First-principles data

compound & space group & case & theory & remark & cell volume per atom [Å3/atom] & lab value \\
\hline
monoclinic Cd₂As₃I & C2/c & +1% equibiaxial strain in (010) & PBEsol & - & 26.6 & unstrained Cd2As3I (C2/c): volume 26.35 Å³/atom (diffraction) \\
trigonal ZrMo₂Se₈ & P3̄m1 & - & rev-vdW-DF2 & - & 28.9 & - \\
orthorhombic Mo₂Co₃Al & Cmmm & 6 GPa & vdW-DF2 & - & 13.0 & - \\
TiCuGa2 & Cmcm & - & LDA & - & 14.1 & - \\
monoclinic Ag₃POS₃ & Cm & - & PBEsol & - & 19.6 & - \\
orthorhombic Cu₃AsS₃Se & Amm2 & - & r²SCAN & - & 18.9 & - \\
rhombohedral Ga₃N₂As & R3 & - & PBEsol & - & 14.6 & - \\
trigonal PbGe₈Si₃ & P3m1 & - & MACE-MPA-0 (machine-learned potential) & - & 24.0 & - \\
monoclinic Hf₂ZrS₃Se₃ & Cm & - & r2SCAN+D3(BJ) & - & 23.9 & - \\
orthorhombic VFe₂Pd₆ & Fmmm & uniaxial [001] strain of -1% & r²SCAN & doubtful & 14.2 & - \\
orthorhombic Zr₃Ni₄Ge₄ & Immm & +2.4% equibiaxial strain in (001) & SevenNet-l3i5 (machine-learned potential) & - & 15.7 & - \\
orthorhombic W₃NbS₆Te₂ & Imm2 & - & rVV10 & - & 21.0 & - \\